Computed values

AgLiCdSiS4 in I-4 was studied in GAM, where its mean electron mass equals 0.29 electron masses.
Within PBEsol, gamma-ZrH in P42/mmc (-0.8% (001) biaxial strain) (remark: doubtful) is found to have a mean Fermi velocity of 3.151 10⁵ m/s.
Sr2CN2F2 in P-3m1 was studied in RPA@r²SCAN, where its energy of formation equals -2.29 eV per atom.
Ni5GaP in P4/mmm was studied in r2SCAN, where its density of states within about 0.2 eV of the Fermi level equals 0.174 states/eV per atom, its shear modulus (Hill average) equals 99.72 GPa, its Young's modulus (Hill average) equals 257.8 GPa, its elastic constant C11 equals 314.4 GPa, its elastic constant C12 equals 159.1 GPa and its elastic constant C13 equals 149.7 GPa.
Within r2SCAN, magnesium rhodium sulfide (MgRh2S4) in Fd-3m (in the MnRh2S4 lattice) is found to have a bulk modulus of 123 GPa.
Within PBEsol, potassium aluminum indium antimonide (K2AlInSb2) in Cm is found to have a theoretical smallest direct gap of 0.651 eV.
BeP2 in P21/c (at 5 GPa) was studied in PBEsol, where its volume equals 15.3 Å³ per atom.
NbCo intermetallic in Pnma was studied in HSE06, where its density of states within about 0.4 eV of the Fermi level equals 0.663 states/eV per atom.
Al4NP2Sb in Amm2 was studied in r2SCAN, where its density of states within about 0.2 eV of the Fermi level equals 0.124 states/eV per atom.
copper indium bismuth antimonide (Cu6In2BiSb) in P-6m2 was studied in PET-OMAD-S (machine-learned potential), where its energy of formation equals 0.16 eV per atom.
Within PBEsol, NiSbO4 in I41md is found to have an energy of formation of -1.20 eV per atom.
MgLa2SiS6 in R-3 was studied in SevenNet-0 (machine-learned potential), where its elastic constant C44 equals 7.90 GPa, its Poisson's ratio (Hill average) equals 0.406, its longitudinal speed of sound in a polycrystal equals 4.346 km/s, its transverse speed of sound in a polycrystal equals 1.727 km/s and its elastic Debye temperature equals 210.3 K.
Within TASK, tin oxide (SnO) in Pmn21 (-1% (100) biaxial strain) is found to have a hole mass (harmonic mean over directions) of 0.740 m_e.
Within PBE0, Li2PbSnS2Se2 in P-421m (remark: doubtful: it includes the strain energy of another functional's geometry) is found to have an energy relative to the C2 order of -7.225 meV/atom.
Ti3Te in Pm-3n (+2% uniaxial strain along [001]) was studied in HSE06, where its density of states within about 0.2 eV of the Fermi level equals 1.057 states/eV per atom, its energy relative to the unstrained cell equals -0.426 meV/atom and its uniaxial stress, positive in tension equals 1.042 GPa.
Within r2SCAN, Zr2Co2GeSb in I-42d is found to have an energy of formation of -0.63 eV per atom.
WCo3 intermetallic in P-6m2 was studied in HSE06 (remark: doubtful: the run may have ended in a false, metastable or unconverged electronic or spin state), where its density of states within about 0.2 eV of the Fermi level equals 0.603 states/eV per atom and its spin polarisation near the Fermi level equals -52.59 %.
Within r²SCAN+rVV10, Co2CuAl4 intermetallic in C2/m is found to have a density of states within about 0.2 eV of the Fermi level of 0.498 states/eV per atom, a spin polarisation near the Fermi level of -46.68 % and a largest spin moment on one atom of 1.250 μB.
Within r2SCAN, scandium telluride (Sc2Te) in P63mc is found to have an energy of formation of -0.69 eV per atom.
Within DD-r²SCANH, alpha-quartz SiO2 in P3221 (+1.5% shear strain between [0001] and [11-20]) is found to have a theoretical smallest direct gap of 10.66 eV. Experiment gives unstrained SiO2 (P42/mnm) an optical gap of 8.75 eV (single crystal, 290 K, optical absorption threshold).
Pt3Ni intermetallic in P63/mmc (under 8 GPa) was studied in PBEsol, where its volume equals 13.6 Å³ per atom.
AgLiMnAsTe4 in I-4 was studied in AM05, where its density of states within about 0.2 eV of the Fermi level equals 0.232 states/eV per atom, its spin polarisation near the Fermi level equals 17.68 % and its largest spin moment on one atom equals 3.943 μB.
magnesium titanium nitride (MgTi3N) in Pm-3m was studied in WC, where its volume equals 14.4 Å³ per atom.
In2Al2PAs3 in Cmmm (under 4 GPa) was studied in r2SCAN, where its density of states within about 0.2 eV of the Fermi level equals 0.425 states/eV per atom.
Within MS1, hafnium niobium sulfide (HfNbS4) in P-3m1 is found to have a density of states within about 0.4 eV of the Fermi level of 0.341 states/eV per atom.
chalcopyrite CuGaTe2 (+1% [110] uniaxial strain, lateral dimensions fixed) was studied in PBEsol (remark: doubtful: the gap is so narrow that the bands may be inverted), where its mean electron mass equals 0.03 electron masses.
RbCaH3 in Pm-3m (+1.6% biaxial strain in the (001) plane) was studied in HSE06, where its theoretical band gap equals 4.47 eV.
Within HSE06, barium yttrium manganese phosphide (BaYMn4P4) in P4/mmm (under 3 GPa) is found to have a theoretical band gap of 0.00 eV.
Within PBEsol, HfCoCu4 intermetallic in F-43m is found to have an energy of formation of -0.07 eV per atom.
Na2LiAu3C6 in R32 was studied in BEEF-vdW, where its hole mass (harmonic mean over directions) equals 0.953 m_e and its median energy of the optical transitions equals 5.057 eV.
Within PET-OMat-S (machine-learned potential), RuWPtAl intermetallic in F-43m (remark: without LO-TO splitting) is found to have a top optical phonon of 279 cm⁻¹.
PuZn2 intermetallic in P6/mmm was studied in SevenNet-l3i5 (machine-learned potential) (remark: doubtful: it relaxed to a cell whose proportions differ from the given one's by over 8%; without LO-TO splitting), where its top optical phonon equals 159 cm⁻¹.